Computed values

1. BaO2Sr (R-3m, no. 166), (11-20) facet, thickness t = 9.6 Å: DFT (PBE) electron affinity 1.3 eV
2. 4H-carborundum (P63mc, no. 186), (10-10) facet, 8.0 Å film with H-terminated surfaces: DFT-LDA electron affinity 2.5 eV
3. cinnabar-type mercury(II) telluride, (10-10) facet, thickness t = 14.9 Å: HSE06@PBE electron affinity 4.1 eV [experiment: HgTe (F-43m): electron affinity 5.5 eV]
4. BaHfTe3 (Pnma), (100) surface, 4.0 Å film: DFT (PBE) electron affinity 4.1 eV
5. AlAs2In2Sb (Imm2, no. 44), (100) facet, thickness t = 4.4 Å: SCAN electron affinity 3.7 eV
6. stishovite (SiO2) (P42/mnm), (100) surface, 19.0 Å film: r2SCAN meta-GGA electron affinity 3.6 eV [experiment: SiO2 (amorphous): electron affinity 0.9 eV (298 K)]
7. LiPSiZr (P4/nmm, no. 129), (100) facet, thickness t = 3.5 Å: DFT-LDA electron affinity 3.6 eV
8. LaOI (lanthanum oxide iodide) (P4/nmm, no. 129), sheet, 1 layer thick: r2SCAN+D3(BJ) electron affinity 2.9 eV
9. BiPtTe (P213, no. 198), (001) facet, thickness t = 6.8 Å: optB88-vdW electron affinity 4.3 eV
10. GaPO4 (I-4), (100) surface, 4.9 Å film: HSE06 hybrid DFT electron affinity 4.6 eV
11. Al2As3GaIn3P3 (Cm, no. 8), (010) facet, thickness t = 18.4 Å: DFT (PBEsol) electron affinity 4.2 eV
12. SnGeSi (Imm2), (100) surface, 6.2 Å film, hydrogen-capped: DFT (PBEsol) electron affinity 3.6 eV
13. 2H-elemental silicon, (11-20) facet, 5.7 Å film with H-terminated surfaces: DFT (PBEsol) electron affinity 3.1 eV
14. N2ScY (P4/nmm, no. 129), (100) facet, thickness t = 10.1 Å: vdW-DF-cx electron affinity 2.6 eV
15. zinc-blende GaP (F-43m), (110) surface, 11.5 Å film: DFT (PBEsol) electron affinity 4.3 eV [experiment: electron affinity 3.74 eV ((110) face, photoemission ionisation energy less the band gap)]
16. Cd3HgS2Se2 (Cm, no. 8), (010) facet, thickness t = 6.5 Å: DFT (PBE) electron affinity 4.2 eV
17. HfS6Zr2 (P-3m1, no. 164), (11-20) facet, thickness t = 7.0 Å: HSE06 hybrid DFT electron affinity 4.4 eV
18. HfO2 (hafnium(IV) oxide), (100) film, approximately 8 Å thick, with S on the outermost O sites: HSE06@PBE electron affinity 4.6 eV
19. 3R-molybdenum(IV) selenide (R3m, no. 160), sheet, 3-layer stack: DFT-LDA (remark: doubtful) electron affinity 4.4 eV
20. CdSSe4Zn4 (Imm2, no. 44), (100) facet, thickness t = 8.2 Å: DFT (PBE) electron affinity 4.0 eV
21. CdI2-type magnesium diiodide, sheet, 2-layer stack: DFT-LDA electron affinity 3.0 eV
22. Ruddlesden-Popper Ba2SnO4 (I4/mmm), (001) surface, 6.6 Å film: DFT-LDA electron affinity 1.5 eV
23. ScNbP2Br2 (Pm), sheet, 3 layers: PBE+D3(BJ) (remark: doubtful) electron affinity 4.8 eV
24. AsPSnZn (Cc, no. 9), (010) facet, thickness t = 4.1 Å: DFT (PBE) electron affinity 4.2 eV